{"compound": "2H-WSe2", "space_group": "P63/mmc", "method": "the RPA on parting layers (on PBEsol's orbitals, with r²SCAN+D4's spacing and relaxation)", "RPA interlayer binding energy [meV/Å^2]": 21.1}
{"compound": "La2Al17", "space_group": "R-3m", "method": "r²SCAN+rVV10", "crystal elongation from the Wulff construction": 1, "Wulff shape flatness": 1.008, "area fraction of the dominant facet family in the Wulff shape [%]": 20, "mean surface energy of the equilibrium morphology [J/m2]": 1.07, "E_form (5 nm NP) [eV per atom]": -0.031, "sphericity of the equilibrium crystal shape": 0.98}
{"compound": "TiGe53", "space_group": "#216", "method": "DFT (r2SCAN)", "bulk modulus [GPa]": 71}
{"compound": "La4AuI5", "space_group": "#12", "method": "r²SCAN+rVV10", "bulk modulus [GPa]": 23}
{"compound": "Cu2CdGeS4(001) surface", "space_group": "#121", "method": "r²SCAN+rVV10", "surface energy γ [J/m2]": 0.54}
{"compound": "TbFeAl", "space_group": "#38", "method": "DFT (r2SCAN)", "density [g/cc]": 7.23, "E_hull (compound itself excluded from the hull) [meV per atom]": 50, "Fermi-level density of states [per eV per atom]": 0.61}
{"compound": "Ca23Ge4VO32", "space_group": "Cmmm", "method": "hybrid DFT (HSE06)", "remark": "the magnetic order is undecided", "largest atom-resolved magnetic moment [Bohr magnetons]": 2.31, "net magnetization [T]": 0.04}
{"compound": "Cu2MgSiTe3S(010) surface", "space_group": "#8", "method": "RPBE", "remark": "on (010), next to Cu, Mg and Te", "final-state energy EFS for H2 dissociation (adjacent fragments, RPBE) [eV]": 0.58}
{"compound": "Ge3SiTe4", "space_group": "R3m", "method": "r²SCAN+rVV10", "density [g/cc]": 5.88, "E_hull (compound itself excluded from the hull) [meV per atom]": 106, "cohesive energy of the solid [eV per atom]": 3.34}
{"compound": "GaAlSbAs", "space_group": "#160", "method": "HSE06+D3", "volume per atom [A^3/atom]": 25.0}
{"compound": "SrLaInO4", "space_group": "#62", "method": "the study of doping limits (r²SCAN, against HSE06's band edges)", "p-type doping limit above the VBM [eV]": 1.51, "n-type doping limit (E_CBM − EF) [eV]": 1.16}
{"compound": "LiNiN", "space_group": "#123", "method": "DFT (r2SCAN)", "density [g/cc]": 4.05, "E_hull (compound itself excluded from the hull) [meV per atom]": 150, "cohesive energy of the solid [eV per atom]": 3.82, "Fermi-level density of states [per eV per atom]": 0.31}
{"compound": "ScVO3", "space_group": "#73", "system": "gap: HSE06, wavelength: 589, thickness: 500", "method": "r²SCAN+U with independent particles and HSE06's gap", "spread of the absorption onset energy E_onset between polarisations [eV]": 0.17, "optical absorption coefficient α at 589 nm [per μm]": 0.00, "photovoltaic efficiency limit for an absorber thickness of 500 nm [%]": 7.2, "high-frequency dielectric constant ε∞ in the independent-particle approximation": 4.35}
{"compound": "kesterite Ag2ZnSnTe4", "method": "evGW0", "calculated bandgap [eV]": 0.96}
{"compound": "MgMoO4", "space_group": "#88", "method": "hybrid DFT (HSE06)", "calculated smallest direct gap [eV]": 3.96, "calculated energy gap including spin-orbit interaction [eV]": 3.91, "density [g/cc]": 4.64, "E_hull (compound itself excluded from the hull) [meV per atom]": 105, "measured": "MgMoO4 (C2/m): band gap 4.97 eV (single crystal, optical absorption edge)"}
{"compound": "Li16Tl15Zn16AuS32", "space_group": "#1", "method": "r²SCANh", "net magnetic moment μ [μ_B/atom]": 0.00}
{"compound": "SrPd3Cu2", "space_group": "#191", "method": "r²SCAN+rVV10", "volume per atom [A^3/atom]": 17.2}
{"compound": "ZrV2O7", "space_group": "Pa-3", "method": "r²SCAN+U", "bulk modulus [GPa]": 77, "measured": "bulk modulus 17 GPa (high-pressure synchrotron X-ray powder diffraction)"}
{"compound": "ZnPbSb2", "space_group": "#122", "method": "r²SCAN+rVV10", "net magnetic moment μ [μ_B/atom]": 0.00}
{"compound": "Al2SbP", "space_group": "#160", "method": "DD-r²SCANH with spin-orbit coupling", "minimum direct energy gap less the fundamental gap with the dielectric-dependent hybrid DD-r²SCANH [eV]": 0.08}
{"compound": "La2Ir2Si(11-1) surface", "space_group": "#15", "method": "DFT (r2SCAN)", "E_vac − EF [eV]": 2.73}
{"compound": "Ti2SnN", "space_group": "#194", "system": "neutral N vacancy, N-rich", "method": "DFT (r2SCAN)", "E_f [eV]": 4.18}
{"compound": "In3AlAs4", "space_group": "I-42m", "system": "(110) surface", "method": "DFT (r2SCAN)", "surface energy γ [J/m2]": 0.64}
{"compound": "Cu2HgGeTe2S2", "space_group": "#5", "method": "r²SCAN+rVV10", "density [g/cc]": 6.33, "E_hull (compound itself excluded from the hull) [meV per atom]": 55, "cohesive energy of the solid [eV per atom]": 3.26}
{"compound": "K3V5O14", "space_group": "#157", "method": "DFT (r2SCAN)", "volume per atom [A^3/atom]": 14.9, "measured": "volume 14.72 Å³/atom (100 K, diffraction)"}
{"compound": "Nd2NiMnO6 double perovskite", "system": "neutral Mn vacancy, Mn-rich", "method": "r²SCAN+U", "E_f [eV]": 8.60}
{"compound": "GeSiO4", "space_group": "I-4", "method": "DFT (r2SCAN)", "density [g/cc]": 2.98, "E_hull (compound itself excluded from the hull) [meV per atom]": 50, "cohesive energy of the solid [eV per atom]": 5.69}
{"compound": "Cu2HgSiTe3S", "space_group": "#8", "system": "O interstitial", "method": "the study of a defect (r²SCAN+rVV10, against HSE06's band edges)", "defect formation enthalpy at mid-gap EF under the growth conditions most favourable to the defect [eV]": 2.41, "interstitial E_f at EF = Eg/2 (elemental chemical potential) [eV]": -2.04}
{"compound": "Li2AuSb(110) surface", "space_group": "#216", "method": "r²SCAN+rVV10", "surface energy γ [J/m2]": 0.60}
{"compound": "Fe2CuGe2", "space_group": "Pmma", "system": "compare: mixture", "method": "BEEF-vdW", "energy of formation ΔEf at the BEEF-vdW level [eV per atom]": -0.038, "BEEF-vdW ensemble standard deviation of the formation energy [eV per atom]": 0.091, "spread of ΔE = E − E(competing-phase mixture) [meV per atom]": 50, "fraction of ensemble samples in which its formation from the competing phases is energetically favourable [%]": 48}
{"compound": "HfTa63N64", "space_group": "#225", "method": "DFT-PBEsol", "net magnetic moment μ [μ_B/atom]": 0.00}
{"compound": "In2MoO6", "space_group": "#136", "method": "an optimally tuned hybrid (PBE-based, with a spin-orbit correction)", "calculated difference between the minimum direct gap and the fundamental gap with the optimally tuned hybrid functional [eV]": 0.00}